DFT results

formula, symmetry, case, expt., theory, remark, result
Cd4Hg2SeTe5, "P3m1, trigonal", -, -, MACE-MPA-0 (machine-learned potential), -, G_Hill 12.57 GPa; VRH-averaged elastic modulus E 33.63 GPa; elastic tensor component C11 55.97 GPa; elastic tensor component C12 26.15 GPa; elastic tensor component C13 21.55 GPa; elastic tensor component C33 60.81 GPa
InGaAl4N6, "Cm, monoclinic", -, -, PET-OMAD-S+D3(BJ) (machine-learned potential), -, G_Hill 94.15 GPa; VRH-averaged elastic modulus E 242.1 GPa; Poisson's ratio νH in the Hill approximation 0.286; Vickers hardness (empirical model) 14.22 GPa; longitudinal sound velocity vl (polycrystalline) 8.204 km s⁻¹; polycrystalline transverse sound velocity 4.494 km s⁻¹
InGaAsP, "Pmm2, orthorhombic", -, -, PET-OMAD-S (machine-learned potential), -, G_Hill 32.10 GPa; VRH-averaged elastic modulus E 82.54 GPa; Poisson's ratio νH in the Hill approximation 0.285; Vickers hardness (empirical model) 4.848 GPa; longitudinal sound velocity vl (polycrystalline) 4.613 km s⁻¹; polycrystalline transverse sound velocity 2.528 km s⁻¹
Ni4Sn3Si, "Pm, monoclinic", -, -, MACE-MPA-0 (machine-learned potential), -, G_Hill 33.59 GPa; VRH-averaged elastic modulus E 90.45 GPa; Poisson's ratio νH in the Hill approximation 0.346; longitudinal sound velocity vl (polycrystalline) 4.186 km s⁻¹; polycrystalline transverse sound velocity 2.029 km s⁻¹; Debye temperature from elastic constants 270.8 K
SnHfS2Se2, "P3m1, trigonal", -, -, PBE+D3(BJ), -, G_Hill 21.97 GPa; VRH-averaged elastic modulus E 54.59 GPa; elastic tensor component C11 121.3 GPa; elastic tensor component C12 28.10 GPa; elastic tensor component C13 10.19 GPa
CeLaSb2Te2, "P4mm, tetragonal", -, -, PET-OMat-S (machine-learned potential), -, G_Hill 31.90 GPa; VRH-averaged elastic modulus E 79.38 GPa; elastic tensor component C11 95.76 GPa; elastic tensor component C12 48.93 GPa; elastic tensor component C13 24.96 GPa; elastic tensor component C33 82.82 GPa
Pb2Hg2Se3Te, "Pm, monoclinic", -, -, MACE-MPA-0 (machine-learned potential), -, G_Hill 9.98 GPa; VRH-averaged elastic modulus E 26.84 GPa
zinc blende indium nitride, -, -, InN (P63mc): Vickers hardness 11.2 GPa, MACE-MPA-0 (machine-learned potential), -, G_Hill 46.89 GPa; VRH-averaged elastic modulus E 123.4 GPa; energy relative to wurtzite 24.16 meV per atom; Poisson's ratio νH in the Hill approximation 0.316; Vickers hardness (empirical model) 7.080 GPa; longitudinal sound velocity vl (polycrystalline) 5.138 km s⁻¹
BiScSTe2, R3m, -, -, LDA, -, G_Hill 29.57 GPa; VRH-averaged elastic modulus E 73.80 GPa; elastic tensor component C11 94.70 GPa; elastic tensor component C12 27.61 GPa; elastic tensor component C13 31.02 GPa
TaGe, "P6_3/mmc, hexagonal", -, -, MACE-MPA-0 (machine-learned potential), -, G_Hill 15.92 GPa; VRH-averaged elastic modulus E 45.66 GPa
Nb5C6, "P6_3/mcm, hexagonal", -, -, PET-OMat-S (machine-learned potential), -, G_Hill 124.2 GPa; VRH-averaged elastic modulus E 316.8 GPa; elastic tensor component C11 415.0 GPa; elastic tensor component C12 120.7 GPa; elastic tensor component C13 169.6 GPa; elastic tensor component C33 370.5 GPa
Pb3HfTi2O9, Pmm2, -, -, SevenNet-l3i5 (machine-learned potential), -, G_Hill 28.53 GPa; VRH-averaged elastic modulus E 74.71 GPa; Poisson's ratio νH in the Hill approximation 0.309; longitudinal sound velocity vl (polycrystalline) 3.536 km s⁻¹; polycrystalline transverse sound velocity 1.858 km s⁻¹; Debye temperature from elastic constants 257.1 K
LuScTa2O8, "P2, monoclinic", -, -, SevenNet-l3i5 (machine-learned potential), -, G_Hill 63.63 GPa; VRH-averaged elastic modulus E 168.5 GPa; Poisson's ratio νH in the Hill approximation 0.324; longitudinal sound velocity vl (polycrystalline) 5.544 km s⁻¹; polycrystalline transverse sound velocity 2.827 km s⁻¹; Debye temperature from elastic constants 408.1 K
SiGe, "Pmma, orthorhombic", -, -, GFN1-xTB (tight binding), -, G_Hill 38.49 GPa; VRH-averaged elastic modulus E 99.02 GPa; Poisson's ratio νH in the Hill approximation 0.286; Vickers hardness (empirical model) 5.812 GPa; longitudinal sound velocity vl (polycrystalline) 5.960 km s⁻¹; polycrystalline transverse sound velocity 3.260 km s⁻¹
TaW3, "Ama2, orthorhombic", -, -, PET-OMat-S (machine-learned potential), -, G_Hill 101.7 GPa; VRH-averaged elastic modulus E 269.5 GPa
InAlN2, "P3m1, trigonal", -, -, PBEsol, -, G_Hill 76.02 GPa; VRH-averaged elastic modulus E 197.3 GPa; elastic tensor component C11 264.0 GPa; elastic tensor component C12 109.5 GPa; elastic tensor component C13 96.16 GPa
wurtzite mercury telluride, -, on the lattice of CdTe, "unstrained HgTe (F-43m): shear modulus 14.7 GPa, Young's modulus 39.4 GPa (290 K, Hill average from single-crystal stiffnesses)", PBEsol, -, G_Hill 13.35 GPa; VRH-averaged elastic modulus E 36.53 GPa; elastic tensor component C11 65.05 GPa; elastic tensor component C12 40.37 GPa; elastic tensor component C13 31.94 GPa; elastic tensor component C33 77.41 GPa
InGa2N3, "P6_3mc, hexagonal", -, -, GFN1-xTB (tight binding), -, G_Hill 42.13 GPa; VRH-averaged elastic modulus E 109.4 GPa; elastic tensor component C11 147.7 GPa; elastic tensor component C12 61.18 GPa; elastic tensor component C13 54.22 GPa; elastic tensor component C33 182.9 GPa
SnSi5C6, "R3, rhombohedral", -, -, PET-OMat-S (machine-learned potential), -, G_Hill 158.9 GPa; VRH-averaged elastic modulus E 372.9 GPa; elastic tensor component C11 426.3 GPa; elastic tensor component C12 99.89 GPa; elastic tensor component C13 48.15 GPa; elastic tensor component C33 466.6 GPa
Fe3Sn, "Fm-3m, cubic", -, -, MACE-MPA-0 (machine-learned potential), -, G_Hill 50.45 GPa; VRH-averaged elastic modulus E 137.0 GPa; elastic tensor component C11 191.0 GPa; elastic tensor component C12 146.0 GPa; elastic tensor component C44 85.91 GPa; Poisson's ratio νH in the Hill approximation 0.358
TiHfSi4, "F222, orthorhombic", -, -, MACE-MPA-0 (machine-learned potential), -, G_Hill 94.69 GPa; VRH-averaged elastic modulus E 235.7 GPa
cubic perovskite PTO, -, started as Pm-3m, "PbTiO3 (P4mm): Young's modulus 81 GPa (298 K); PbTiO3 (perovskite, P4mm): Poisson's ratio 0.2 (ceramic, approximate)", PBE, -, G_Hill 91.02 GPa; VRH-averaged elastic modulus E 232.2 GPa; energy per atom referenced to the P4mm structure 41.08 meV per atom; Poisson's ratio νH in the Hill approximation 0.276; longitudinal sound velocity vl (polycrystalline) 6.042 km s⁻¹
ZrNiCu, P-62m, -, -, SevenNet-0 (machine-learned potential), doubtful: it relaxed to a cell whose proportions differ from the given one's by over 8%, G_Hill 27.11 GPa; VRH-averaged elastic modulus E 76.56 GPa; elastic tensor component C11 173.9 GPa; elastic tensor component C12 121.7 GPa; elastic tensor component C13 138.1 GPa; elastic tensor component C33 167.7 GPa
ZrTi3Si4, "Pm, monoclinic", -, -, PET-OMat-S (machine-learned potential), -, G_Hill 89.29 GPa; VRH-averaged elastic modulus E 221.5 GPa; Poisson's ratio νH in the Hill approximation 0.240; longitudinal sound velocity vl (polycrystalline) 7.544 km s⁻¹; polycrystalline transverse sound velocity 4.411 km s⁻¹; Debye temperature from elastic constants 581.6 K
FeGa4, Im-3m, -, -, PET-OMat-S (machine-learned potential), -, G_Hill 45.05 GPa; VRH-averaged elastic modulus E 115.4 GPa; elastic tensor component C11 142.2 GPa; elastic tensor component C12 60.48 GPa; elastic tensor component C44 48.08 GPa; maximum zone-centre phonon frequency ω_max of the modelled cell 312.5 cm^-1
Y2TaNbO8, "C2, monoclinic", -, -, SevenNet-l3i5 (machine-learned potential), -, G_Hill 59.59 GPa; VRH-averaged elastic modulus E 156.3 GPa; Poisson's ratio νH in the Hill approximation 0.312; longitudinal sound velocity vl (polycrystalline) 5.876 km s⁻¹; polycrystalline transverse sound velocity 3.074 km s⁻¹; Debye temperature from elastic constants 438.6 K
cadmium oxide (CdO), "F-43m, cubic", -, -, SevenNet-0 (machine-learned potential), -, G_Hill 17.99 GPa; VRH-averaged elastic modulus E 50.53 GPa; elastic tensor component C11 99.44 GPa; elastic tensor component C12 81.91 GPa; elastic tensor component C44 29.01 GPa
diphosphorus triselenide (P2Se3), "R-3m, rhombohedral", -, -, PET-OMat-S+D3(BJ) (machine-learned potential), -, G_Hill 20.81 GPa; VRH-averaged elastic modulus E 52.52 GPa; elastic tensor component C11 96.17 GPa; elastic tensor component C12 30.70 GPa; elastic tensor component C13 18.68 GPa; elastic tensor component C33 39.01 GPa
LuRu3Si2, "P6/mmm, hexagonal", -, -, PET-MAD-S 1.6 (machine-learned potential), -, G_Hill 101.5 GPa; VRH-averaged elastic modulus E 260.0 GPa; elastic tensor component C11 307.2 GPa; elastic tensor component C12 112.2 GPa; elastic tensor component C13 154.0 GPa; elastic tensor component C33 342.6 GPa
Fe4Co3Ni, "Pmm2, orthorhombic", -, -, SevenNet-l3i5 (machine-learned potential), -, G_Hill 66.30 GPa; VRH-averaged elastic modulus E 166.7 GPa
Sn3Ge7, "R3m, rhombohedral", -, -, GFN1-xTB (tight binding), -, G_Hill 19.80 GPa; VRH-averaged elastic modulus E 53.59 GPa; elastic tensor component C11 85.38 GPa; elastic tensor component C12 51.67 GPa; elastic tensor component C13 42.16 GPa; elastic tensor component C33 104.7 GPa
ScYN2, "P4/mmm, tetragonal", -, -, PBE, -, G_Hill 133.2 GPa; VRH-averaged elastic modulus E 318.4 GPa; elastic tensor component C11 352.9 GPa; elastic tensor component C12 77.52 GPa; elastic tensor component C13 90.01 GPa; elastic tensor component C33 346.3 GPa